{"formula": "D019 V₃Sn", "sg": "P6₃/mmc, hexagonal", "xc": "PBE", "density of states N(E) averaged over approximately EF ± 0.2 eV [states/eV per atom]": 1.306}
{"formula": "cubic ordered InSb₀.₂₅As₀.₇₅", "sg": "P4̄3m, cubic", "case": "(001) plane strained biaxially by +3%", "xc": "GFN1-xTB (tight binding)", "strain energy [meV/atom]": 5.245, "average in-plane stress (tensile positive) [GPa]": 0.956}
{"formula": "monoclinic Ti₃NiSi₄", "sg": "Pm, monoclinic", "case": "under 2.5 GPa pressure", "xc": "PET-OMat-S (machine-learned potential)", "atomic volume [Å³/atom]": 13.9}
{"formula": "orthorhombic Nb₄ZrN₅", "sg": "Immm, orthorhombic", "case": "same cell size and shape as Hf₄ZrN₅", "xc": "r²SCAN+rVV10", "density of states N(E) averaged over approximately EF ± 0.2 eV [states/eV per atom]": 0.404}
{"formula": "cubic MoC", "sg": "Fm3̄m, cubic", "xc": "r2SCAN", "atomic volume [Å³/atom]": 10.4}
{"formula": "alpha-quartz SiO2", "sg": "P3121", "case": "+1% biaxial strain in the (0001) plane", "xc": "non-SCC DFTB (tight binding)", "strain energy [meV/atom]": 0.567, "average in-plane stress (tensile positive) [GPa]": 0.731}
{"formula": "trigonal ordered Si₀.₅Ge₀.₅", "sg": "P3̄m1, trigonal", "case": "ε_[0001] = -1.5%, uniaxial", "xc": "PBEsol", "lattice parameter along the a axis [angstrom]": 3.932, "c [angstrom]": 12.66, "volumetric mass density [g/cc]": 3.945, "⟨dNN⟩ [angstrom]": 2.379, "shortest Ge–neighbor distance in the first coordination shell [angstrom]": 2.398, "maximum distance from Ge to its first-shell neighbors [angstrom]": 2.436}
{"formula": "PdNi6Cu2Sn3", "sg": "P-3m1", "case": "at 6 GPa", "xc": "PET-MAD-S 1.6 (machine-learned potential)", "atomic volume [Å³/atom]": 12.8}
{"formula": "CdMnSeTe", "sg": "P3m1", "xc": "MACE-MPA-0 (machine-learned potential)", "ΔEf [eV/atom]": -0.41}
{"formula": "cubic HfNi₄Sn", "sg": "F4̄3m, cubic", "xc": "PBEsol", "ΔEf [eV/atom]": -0.43}
{"formula": "orthorhombic PbSnSTe", "sg": "Pmmn, orthorhombic", "xc": "PBE", "remark": "without LO-TO splitting", "ω_max(Γ) [1/cm]": 161}
{"formula": "trigonal ZrTaWC₃", "sg": "P3̄m1, trigonal", "xc": "AM05", "density of states N(E) averaged over approximately EF ± 0.4 eV [states/eV per atom]": 0.325}
{"formula": "orthorhombic ScTaB₂", "sg": "Pmn2₁, orthorhombic", "xc": "PET-MAD-S 1.6 (machine-learned potential)", "atomic volume [Å³/atom]": 12.0}
{"formula": "Ag5Pb2O6", "sg": "P-31m", "case": "-0.5% biaxial strain in the (11-20) plane", "xc": "PET-OMat-S (machine-learned potential)", "atomic volume [Å³/atom]": 15.8, "experimental value": "unstrained Ag5Pb2O6 (P-31m): volume = 15.13 Å³/atom (diffraction)"}
{"formula": "monoclinic CrI₂", "sg": "P2₁, monoclinic", "case": "(010) plane strained biaxially by +1.5%", "xc": "r²SCAN+D3(BJ)", "net magnetization [μB/atom]": 0.00}
{"formula": "tetragonal CrAlHfN₃", "sg": "I4mm, tetragonal", "xc": "SCAN", "remark": "doubtful: the cell isn't fully relaxed", "theoretical band gap Eg [eV]": 0.00}